First-principles data

With mBEEF, we obtain for monoclinic trimagnesium diphosphide (C2/m) (ε_biax = -1.6% in the (001) plane) a volume of 19.2 Å³/atom. Experimentally, unstrained Mg3P2 (Pn-3m) has a volume of 20.75 Å³/atom (diffraction).